At the GGA-PBEsol level, Cu2O [Pn-3m] (+1% biaxial strain in the (001) plane) shows a ρ of 6.258 g/cm³, an average nearest-neighbor distance ⟨dNN⟩ of 1.834 Å, a minimum distance from O to its nearest neighbors of 1.834 Å, a maximum first-shell bond length around oxygen of 1.834 Å and a strain perpendicular to the (001) plane of -1.792 %. Measurements on unstrained Cu2O (cuprite, Pn-3m) find a density of 6.1 g/cm³ (specific gravity).

According to GGA-PBEsol, AlCu [Pmmn, orthorhombic] (constrained to the PtCu lattice) has an average nearest-neighbor distance ⟨dNN⟩ of 2.554 Å and a mean Al-site bond distance (CN = 12) of 2.684 Å.

According to GLLB-SC, MgAl2O4 spinel [Fd-3m] has a harmonic mean of the directional hole effective masses of 2.882 m₀.

According to EAM (force field), Ta3W3Al2 [R32] (remark: without LO-TO splitting) has an ω_max(Γ) of 272 1/cm.

At the GGA-PBEsol level, Ga3P2N [P3m1, trigonal] (remark: without LO-TO splitting) shows an ω_max(Γ) of 571 1/cm.

At the PBE+D4 level, Bi2O2Se [I4/mmm, tetragonal] ((001)-plane biaxial strain: +0.75%) shows a harmonic mean of the directional hole effective masses of 0.486 m₀, a strain energy per atom of 1.305 meV per atom and a mean in-plane stress σ∥ (positive = tensile) of 1.470 GPa. As measured, unstrained Bi2O2Se (I4/mmm) has a hole mass of 0.3 m_e (single crystal, transverse, ARPES).

At the GGA-PBE level, In2BP3 [I-4m2, tetragonal] (remark: doubtful: the gap is so narrow that the bands may be inverted) shows an effective mass of electrons of 0.13 m₀.

According to GGA-PBEsol, GeSi7 [P-4m2, tetragonal] has a polycrystalline shear wave velocity of 4.696 km/s and a θD from elastic constants of 567.0 K.

According to GGA-PBE, rutile GeO2 ((001)-plane biaxial strain: -2.4%) has a volume per atom of 9.6 Å³/atom. Experiment gives unstrained GeO2 (P42/mnm) a volume of 9.26 Å³/atom (diffraction).

At the PET-OMat-S (machine-learned potential) level, Ti2InC MAX phase ((0001)-plane biaxial strain: -1%) shows a volume per atom of 15.0 Å³/atom.

At the B3LYP level, ScGaAl2N4 [P4mm, tetragonal] shows a computed smallest direct gap of 2.359 eV.

According to GGA-PBEsol, BeCu2S2 [I4/mmm, tetragonal] has a lowest Γ-point phonon frequency excluding acoustic modes (imaginary reported as negative) of -332.0 1/cm.

At the PET-OMat-S (machine-learned potential) level, TaZr2TiN4 [P4/mmm, tetragonal] (remark: without LO-TO splitting) shows an ω_max(Γ) of 527 1/cm.

At the GGA-PBEsol level, InAl2P2As [I-4m2, tetragonal] ((001)-plane biaxial strain: +3%) shows a lowest Γ-point phonon frequency excluding acoustic modes (imaginary reported as negative) of 78.88 1/cm, a mean κ_lat (T = 300 K) of 24.76 W/m-K, a κL perpendicular to c at 300 K of 29.84 W/m-K and a directionally averaged lattice thermal conductivity at 300 K without isotope scattering of 24.82 W/m-K.

According to GW (G0W0@PBE), rock-salt LiBr has a computed band gap Eg of 7.38 eV. When it is measured, the band gap is 7.6 eV (rock salt, mostly low-temperature values).

According to PET-MAD-S 1.6 (machine-learned potential), NaSrAs [P-62m, hexagonal] has a volume per atom of 27.0 Å³/atom. Experimentally, NaSrAs (P-62m) has a volume of 27.04 Å³/atom (diffraction).

At the PBE0 level, Al2PSb [P-4m2, tetragonal] (uniaxial strain ∥ [110]: +1.2%) shows a computed band gap Eg of 1.86 eV.

At the GGA-PBEsol level, wurtzite MgTe [P6_3mc, hexagonal] (remark: without LO-TO splitting) shows an ω_max(Γ) of 261 1/cm.

At the GGA-PBEsol level, TaWN [P3m1, trigonal] shows a ρ0λ averaged over transport directions of 6.356 10⁻¹⁶ Ω m², a ρλ perpendicular to the c-axis of 6.936 10⁻¹⁶ Ω m², an out-of-plane (c-axis) ρλ product of 5.446 10⁻¹⁶ Ω m², a polycrystalline Poisson's ratio ν (Hill average) of 0.354, a polycrystalline P-wave velocity of 5.220 km/s and a polycrystalline shear wave velocity of 2.478 km/s.

At the GGA-PBE level, BAlN2 [P-4m2] shows a computed smallest direct gap of 3.052 eV.

According to GGA-PBE, Si2GeSn [Fmm2, orthorhombic] (uniaxial strain ∥ [010]: -1.5%) has a volume per atom of 26.1 Å³/atom.

According to GGA-PBE, Zr2Ni [I4/mcm] has an electronic density of states near the Fermi level (within about 0.2 eV) of 1.088 states/eV per atom.

According to LDA, Al2SbAs [P-4m2, tetragonal] has a volume per atom of 25.3 Å³/atom.

According to PET-OMAD-S (machine-learned potential), cubic Li2S (under 1.5 GPa) has a volume per atom of 14.5 Å³/atom. In the lab, Li2S (Fm-3m) at ambient pressure shows a volume of 15.62 Å³/atom (diffraction).